First-principles data

r2SCAN run on Nb3SeS3 (P6_3/m) finished: bulk modulus = 85 GPa
r2SCAN+rVV10 run on B2 ScCu (Pm-3m) finished: volume = 16.8 Å³/atom; vs experimental value: volume 17.26 Å³/atom (diffraction)
HSEsol run on ordered Cs5AsS4I0.5Cl1.5 (Cm) finished: theoretical band gap with spin-orbit coupling = 3.42 eV, density = 3.38 g/cm³, energy above competing phases = 59 meV/atom
r2SCAN+rVV10 run on (010)-oriented MgAl2SiN4 surface (Pmn2_1) finished: surface energy = 2.33 J/m2
r2SCAN run on Nb2Ga3Al3 (P-4m2) finished: formation energy = -0.41 eV/atom
r2SCAN run on monoclinic CeTaO4 (remark: the magnetic order is undecided) finished: largest atomic moment = 0.92 μB, magnetisation = 0.14 T, lead of parallel spins over the best other order = 0.0 meV per magnetic atom
r2SCAN run on Ca4Sb2O9 (P-3c1) finished: bulk modulus = 121 GPa
the study of a defect (r2SCAN+rVV10, against HSE06's band edges) run on TiS3 (P2_1/m), interstitial H atom (H_i) finished: defect's formation energy in mid-gap, under the growth that favours it = 1.45 eV
r2SCAN run on SrNiIn4 (Pmma) finished: net magnetic moment = 0.00 μB/atom
r2SCAN run on (10-1)-oriented Zr2AlGe surface (P2_1/m) finished: work function = 3.12 eV
HSEsol run on ScAsO3 (R3m) finished: net magnetic moment = 0.00 μB/atom
r2SCAN+rVV10 run on Y3AsSe2 (Immm) finished: formation energy = -2.03 eV/atom
r2SCAN run on La3Mo4O16F (P-1) finished: bulk modulus = 64 GPa
r2SCAN+rVV10 run on La2(CN2)NCl (Cmmm) finished: net magnetic moment = 0.00 μB/atom
r2SCAN, against HSE06's band edges run on MgHgSi2P4 (I-4), interstitial H finished: defect's donor level, below the conduction-band bottom = 0.61 eV, defect's deepest level, from the nearer band edge = 0.61 eV, defect's acceptor level, above the valence-band top = 1.59 eV, formation energy of interstitial H⁺ at the valence-band top = 0.20 eV
r2SCAN+rVV10 run on Sc2CoSn6 (Cmmm) finished: volume = 22.0 Å³/atom
a fit to the RPA's screening (on r2SCAN's bands) run on inverse spinel MgGa2O4 (Imma) finished: inverse range of the screening = 1.47 Å⁻¹
r2SCAN run on 1T-MnSe2 finished: density = 5.32 g/cm³, energy above competing phases = -30 meV/atom, cohesive energy = 3.44 eV/atom, states at Fermi level = 0.25 per eV per atom
r2SCAN, against HSE06's band edges run on Cu2ZnSnS4 (I-42m), interstitial C atom (C_i) finished: defect's donor level, below the conduction-band bottom = 0.93 eV, defect's deepest level, from the nearer band edge = 0.23 eV
r2SCAN+rVV10 run on ordered CdTe0.2S0.8 (I-4) finished: shear modulus = 16 GPa, Young's modulus = 43 GPa
r2SCAN run on BeSO4 (I-4) finished: volume = 11.6 Å³/atom; vs experimental value: volume 11.59 Å³/atom (diffraction)
HSE06 with spin-orbit coupling where it matters, at 300 K run on Pb2Se5 (P1) finished: density-of-states mass of the holes in HSE06 = 0.59 mₑ
r2SCAN run on Rh10GeAs4 (R-3m), (0001) surface finished: surface energy = 1.56 J/m2
r2SCAN run on PdAu2Se (Cmcm) finished: formation energy = 0.00 eV/atom
RPA, on RPBE's structures run on famatinite Cu3SbS4 (I-42m), (112) surface finished: adsorption energy of OH in the RPA = 0.46 eV
r2SCAN run on Lu6N5 (C2/m) finished: shear modulus = 124 GPa, Young's modulus = 294 GPa
r2SCANh run on ordered ZnSn1.875Ge0.125O5 (Cm) finished: theoretical band gap = 2.61 eV
r2SCAN run on Tc5Co6Al (Cmmm) finished: formation energy = 0.05 eV/atom
r2SCAN run on LuSc15Ge16O56 (R-3m) finished: formation energy = -2.78 eV/atom
the study of adsorption in HSE06 (starting from r2SCAN's structures) run on (111)-oriented NiIrSi surface (F-43m) finished: adsorption energy of CO by HSE06 = -1.775 eV
the study of a defect (r2SCAN, against HSE06's band edges, with one trapped carrier's self-interaction removed) run on thoreaulite (SnTa2O6), interstitial Na atom (Na_i) finished: defect's formation energy in mid-gap, under the growth that favours it = 1.96 eV, mid-gap cost of interstitial Na from its element = -0.20 eV
HSE06 run on In3AsP2 (Cc) finished: theoretical least direct gap = 1.02 eV, theoretical band gap with spin-orbit coupling = 0.95 eV, density = 5.01 g/cm³, energy above competing phases = 4 meV/atom